Gd3O4Cl (R-3m) was studied in r²SCAN, where its energy of formation equals -3.6 eV per atom.

Within r2SCAN+rVV10, orthorhombic Er2TeS2 (Immm) (remark: 4f moments left out) is found to have a net moment of 0.0 μB per atom.

Sr2ZnN2 (I4/mmm) was studied in HSE06, where its theoretical least direct gap equals 1.69 eV.

cubic La8Sb7 (Fm-3m) was studied in r²SCAN, where its volume equals 37 Å³ per atom.

orthorhombic Cu2LiI3 (Cmc21) was studied in r2SCAN+rVV10, where its net moment equals 0.0 μB per atom.

Within GGA-PBEsol, tetragonal SnInIr (P4/nmm) is found to have a theoretical band gap of 0.0 eV.

alpha-germanium monosulfide was studied in HSE06, where its theoretical least direct gap equals 1.79 eV. As measured, it has a smallest direct gap of 1.59 eV (single crystal, 295 K, photoreflectance).

tetragonal GaZr2 (I4/mcm) was studied in r²SCAN, where its bulk modulus equals 112 GPa.

Within learned potential, on a structure that it relaxed and DFT didn't, the hexagonal Nb3TiS6(0001) surface (P6322) is found to have an adsorption energy of H by a learned potential, on a structure that it relaxed and DFT didn't of -0.35 eV, an adsorption energy of OH by a learned potential, on a structure that it relaxed and DFT didn't of -2.26 eV and an adsorption energy of H less that of OH by a learned potential, on a structure that it relaxed and DFT didn't of 1.90 eV.

Within r²SCAN, NaLa8H8S6 (R-3m) is found to have a density of 4.92 g/cm³, a cohesive energy of 4.56 eV/atom and a states at Fermi level of 0.101 per eV per atom.

rhombohedral AlInS3 (R3m) was studied in HSE06, where its energy of formation equals -0.9 eV per atom.

Within r2SCAN+rVV10, the (001) surface of CdI (I4/mmm) is found to have an ionization potential of 5.8 eV.

Within r2SCAN+rVV10, orthorhombic HgRa2P2 (Ibam) is found to have a net moment of 0.0 μB per atom.

rhombohedral TaLiN2 (R-3m) was studied in r²SCAN, where its energy of formation equals -1.2 eV per atom.

NaCl-type neptunium antimonide was studied in r²SCAN, where its largest atomic moment equals 3.80 μB and its size of the spin polarisation at Fermi level equals 56 %. When NpSb (Fm-3m) is measured, the ordered moment is 2.5 μB (NaCl type, for Np).

rhombohedral Y2CaCF4 (R-3m) was studied in r²SCAN, where its energy of formation equals -3.3 eV per atom.

Within HSE (33% exact exchange) defect energies in mass action, GaAs:Be ([Be] = 10^20.6 cm⁻³, growth temperature 900 °C, anion share 0.65) is found to have a log10 of the holes per cm³ of 20.38, a log10 of the compensating charge per cm³ of 19.74 and a supersaturation of 0.229 eV.

monoclinic NiBaKF7 (Cc) (treated as non-magnetic) was studied in r2SCAN+U, where its density equals 4.15 g/cm³.

Within RPBE, the (101) surface of MgNiAs (Pnma) is found to have an adsorption energy of Cl by RPBE of -1.83 eV.

Within r²SCAN, a neutral Si vacancy in Be2SiO4 (I-4) is found to have a change of the net moment by a vacancy of 4 μB.

orthorhombic Cu2SrGeS4 (I222) (element: Cu, temperature: 600, vacancies: 0) was studied in PET-MAD, by classical dynamics (remark: an upper limit), where its log10 of Cu's tracer diffusion coefficient (or its upper limit) at 600 K in the perfect crystal, in dynamics under a universal potential equals -8.07 cm²/s and its log10 of Cu's ionic conductivity (or its upper limit) at 600 K in the perfect crystal, in dynamics under a universal potential equals -3.51 S/cm.

monoclinic Pd6B (P2/c) was studied in r²SCAN, where its theoretical band gap equals 0.0 eV.

Within r²SCAN, hexagonal Ta2TiB6 (P6/mmm) is found to have an energy of formation of -0.9 eV per atom.

Within r²SCAN, hexagonal Mg2La (P63/mmc) is found to have a density of 3.66 g/cm³, an energy above competing phases of 13 meV/atom, a cohesive energy of 2.59 eV/atom and a states at Fermi level of 0.96 per eV per atom. Measurements on Mg2La (Fd-3m) find a density of 3.677 g/cm³.